A neutral V vacancy in TaVN2 (P-6m2) (36-atom cell, from the pure elements) was studied in MACE-MPA-0 (machine-learned potential), where its formation energy equals 1.6 eV.

A Sn(Sb) center (site 1 of 3) in In2AsSb (P3m1) (1 of 9 replaced) was studied in PET-OMat-S (machine-learned potential), where its energy of substitution equals 0.7 eV.

A (11-20)-oriented surface of SnGe3 (R3m) (H-terminated 6.3 Å slab) was studied in PBE+D3, where its electron affinity equals 3.6 eV.

Within PBE0@PBE, a thin film exposing the (11-20) face of GeTe (approximately 13 Å thick, with Cd on the outermost Ge sites) is found to have an electron affinity of 3.8 eV.

When bulk Cs2SnCl6 (cubic vacancy-ordered perovskite, Fm-3m) is measured, the optical gap is 4.4 eV (powder, optical absorption). Within HSE06@PBE, the (110) surface of vacancy-ordered double perovskite Cs2SnCl6 (Fm-3m) (3.7 Å film) is found to have a calculated band gap of 4.5 eV.

Within HSE06@PBE, Al4AsP3 (P-43m) is found to have a calculated band gap of 2.0 eV.

AlIn2GaAs4 (P-42m) was studied in r2SCAN+D3(BJ) (remark: doubtful: it includes the strain energy of another functional's geometry), where its ΔE_mix vs. P-43m In3GaAs4 and P-43m Al3GaAs4 equals 7.638 meV/atom.

In experiments on BaO (Fm-3m), a = 5.52 Å (sodium chloride structure, 298 K). B1 BaO was studied in DFT-r2SCAN, where its unit-cell parameter a equals 5.542 Å.

PdCdO3 (Cc) was studied in DFT-HSE06, where its calculated band gap equals 0.0 eV.

A (010)-oriented surface of ScAl3N4 (Cm) (film 8.0 angstroms in thickness) was studied in DFT-PBEsol, where its surface formation energy equals 1.9 J m⁻².

Within DFT-PBEsol, AlIn2GaO6 (R3) is found to have a highest Γ-point phonon frequency of the simulation cell of 645.8 cm-1 and a ΔE_mix vs. R3 In3GaO6 and R3 Al3GaO6 of 46.66 meV/atom.

Within HSE06@PBE, a (010)-oriented surface of Ga2Al3P4As (Cm) (film 5.8 angstroms in thickness) is found to have an electron affinity of 4.9 eV.

A C(B) center in V5B2Si (Fmmm) (1 of 8 replaced) was studied in DFT-PBEsol, where its DOS near EF (about ±0.4 eV) equals 0.434 states/eV per atom.

Al2CS (R3m) was studied in DFT-PBEsol, where its calculated largest Eg near the Fermi energy equals 0.760 eV and its calculated energy gap between occupied and unoccupied states equals 0.760 eV.

AlInGa2S6 (R3) was studied in RPBE, where its me* equals 0.12 mₑ.

Within DFT-PBEsol, the (110) surface of CoAuSb4 (P2/m) (6.3 Å film) is found to have a surface formation energy of 0.6 J m⁻².

A N(S) center in cubic ZrOS (1 of 8 replaced) was studied in DFT-PBEsol, where its unit-cell parameter a equals 5.653 Å, its doped-site bond distance d_avg, averaged over the 11 nearest neighbours equals 2.804 Å and its ΔV/V (per-atom volumes) equals -1.311 %.

Mg2Cd2S2TeSe (Cmm2) was studied in PBE0@PBE, where its calculated band gap equals 2.8 eV.

MoFe3 (P63/mmc) was studied in DFT-PBEsol, where its unit-cell parameter a equals 5.051 Å, its cell length c equals 4.048 Å, its crystallographic density Dx equals 9.784 g/cm³, its mean nearest-neighbor separation equals 2.457 Å and its min. internuclear distance equals 2.434 Å.

A (010)-oriented surface of Ge2BiSbTe5 (Cm) (film 9.1 angstroms in thickness) was studied in DFT-r2SCAN, where its surface formation energy equals 0.2 J m⁻².

Within DFT-PBEsol, a (11-20)-oriented surface of Ga2Al3As5 (Cm) (film 6.0 angstroms in thickness) is found to have a VBM depth below vacuum of 5.2 eV.

Within vdW-DF-cx, Sc2Al3InN6 (Cm) is found to have an atomic volume of 10 Å^3/atom.

Within DFT-PBE, a thin film exposing the (11-20) face of CrNbC2 (~7 Å thick, indexed on the ordered crystal's axes, outermost Cr replaced by Zr) (remark: doubtful) is found to have a DOS near EF (about ±0.2 eV) of 0.566 states/eV per atom.

Within PBE+D3, a V(S)[0] center (next to 3 Cu) in a sheet of CuAl2S4 (supercell size: 28 atoms, reference: pure elements) (remark: doubtful: it includes the strain energy of another functional's geometry) is found to have a formation energy of 0.5 eV.